Calculated properties

1. K2TlAsCl6 [R3, #146], +0.8% biaxial strain in the (11-20) plane: DD-RSH-CAM (remark: doubtful: the cells may differ in a second way, such as a distortion that only some of them made, so their differences needn't come from the stated change) calculated band gap 4.25 eV
2. Zr2NbAu [P4/mmm]: DFT (PBEsol) mean atomic volume 19.3 A^3/atom
3. SrRhAl6 [P4/mmm, #123]: HSE06 hybrid DFT (remark: doubtful: it includes the strain energy of another functional's geometry) ΔH_f -0.50 eV atom⁻¹
4. CaAg2GeS4 [I222, #23], -0.75% uniaxial strain along [100]: HSE06 hybrid DFT lowest zone-center optical phonon frequency (negative if imaginary) 34.23 cm⁻¹
5. SiC [Cmmm], at 9 GPa: DFT-LDA (remark: doubtful: the k-mesh, or the interpolation on it, may be too coarse; without LO-TO splitting) highest Γ-point phonon frequency 1471 cm⁻¹; vs expt.: SiC (3-layer polytype, F-43m) at ambient pressure: highest zone-centre phonon = 795 cm⁻¹ (Raman)
6. ZnTlAsSe [R3m]: PET-OMat-S (machine-learned potential) (remark: without LO-TO splitting) highest Γ-point phonon frequency 206 cm⁻¹
7. Sc6TaSbO2 [Fm-3m, #225]: HSE06 hybrid DFT mean atomic volume 17.4 A^3/atom
8. SrAgSeCl [P4/nmm, #129], on the lattice of SrAgTeCl: r2SCAN meta-GGA (remark: doubtful) mean electronic dielectric constant ε_∞ 5.386, direction-averaged n(0) 2.321
9. pyrochlore Lu2V2O7 [Fd-3m]: HSE06 hybrid DFT (remark: doubtful) calculated band gap 2.06 eV
10. Rb2InScS4 [P-3m1, #164]: DFT (PBEsol) mean atomic volume 24.1 A^3/atom
11. NbVCo10 [C2/m]: MACE-MPA-0 (machine-learned potential) Hill-averaged shear modulus G_H 101.3 GPa, E_Hill 259.3 GPa, maximum zone-centre phonon frequency ω_max of the modelled cell 255.8 cm⁻¹, enthalpy of mixing ΔH_mix from the Cmmm end members VCo5 and NbCo5 12.50 meV/atom, Voigt-Reuss-Hill Poisson ratio ν_VRH 0.280, aggregate compressional wave velocity V_P 6.118 km s⁻¹
12. MgZn7S6O2 [P3m1, #156]: HSE06 hybrid DFT calculated band gap 2.75 eV
13. CGe [I212121]: mBEEF calculated band gap 0.00 eV
14. PdCu2Al3 [P4/mmm]: SevenNet-l3i5 (machine-learned potential) (remark: without LO-TO splitting) highest Γ-point phonon frequency 299 cm⁻¹
15. ThCr2Si2-type LaNi2As2, +1.5% biaxial strain in the (001) plane: PET-MAD-S 1.6 (machine-learned potential) strain energy 3.203 meV/atom, mean in-plane stress σ_∥ (positive = tensile) 1.988 GPa
16. In5PSb4 [R3m, #160]: HSEsol calculated band gap 0.00 eV
17. AlGa3S6 [P1]: r2SCAN+D3(BJ)-ATM (remark: doubtful) hole effective mass m_h* harmonically averaged over directions 1.022 m_0
18. ZnHfN2 [I-42d, #122], +0.8% biaxial strain in the (001) plane: r2SCAN meta-GGA (remark: without LO-TO splitting) highest Γ-point phonon frequency 748 cm⁻¹
19. Pb2Mg2S3Se [Pmm2, #25]: HISS+SOC calculated E_g (direct) 1.309 eV, hole effective mass m_h* harmonically averaged over directions 0.493 m_0
20. half-Heusler TiCoAs: PBEsol+DMFT largest persistent d-electron local moment in the paramagnet 0.060 μB, largest unscreened (instantaneous) d-shell local moment 1.587 μB
21. KCN (potassium cyanide) [Pmmn, #59]: r2SCAN meta-GGA lattice parameter a 4.199 Å, length of lattice vector b 6.082 Å, unit-cell parameter c 5.303 Å, crystallographic density D_x 1.597 g/cc, average nearest-neighbor distance 1.729 Å, average distance d_avg from K to the 8 nearest atoms 3.024 Å; vs expt.: a = 4.2 Å (neutron diffraction, on the paper's own axes); KCN (cubic, Fm-3m): density = 1.52 g/cm³ (298 K)
22. Bi2Si2O7 [C2/m, #12], at 12 GPa: DFT (PBEsol) static ε_r 16.2
23. MnS (manganese(II) sulfide) [I-4m2, #119]: RPA@r2SCAN (remark: doubtful: it includes the strain energy of another functional's geometry) ΔH_f -1.15 eV atom⁻¹; vs expt.: MnS (Fm-3m): formation enthalpy = -214 kJ/mol (298 K, thermochemical tables)
24. Zr2InN [R-3m]: r2SCAN meta-GGA ΔH_f -1.21 eV atom⁻¹
25. YInBr6 [C2, #5]: DFT-LDA average electron effective mass 0.54 m_0
26. ZrNi2Si2 [I4/mmm, #139], -0.75% biaxial strain in the (110) plane: HSE12s calculated band gap 0.00 eV
27. BaMgCO3F2 [P6_3/m, #176]: DFT (PBEsol) (remark: without LO-TO splitting) highest Γ-point phonon frequency 1464 cm⁻¹
28. Fe6AlGaSi4 [I4/mmm, #139], +3% uniaxial strain along [001]: PET-MAD-S 1.6 (machine-learned potential) lowest zone-center optical phonon frequency (negative if imaginary) 160.2 cm⁻¹
29. YCo2Si2 [I4/mmm, #139]: SG4 mean atomic volume 14.2 A^3/atom
30. Na2La2SeS3 [Cm, #8]: r2SCAN+D3(BJ)-ATM (remark: doubtful: it includes the strain energy of another functional's geometry) enthalpy of mixing ΔH_mix from the R-3m end members NaLaSe2 and NaLaS2 3.237 meV/atom
31. SnZnSe2 [R3m, #160], at 1 GPa: HSE06+D3(BJ) calculated band gap 0.69 eV
32. BaCa2S3 [P-3m1, #164], on the lattice of BaSr2S3: PBE0 calculated band gap 3.95 eV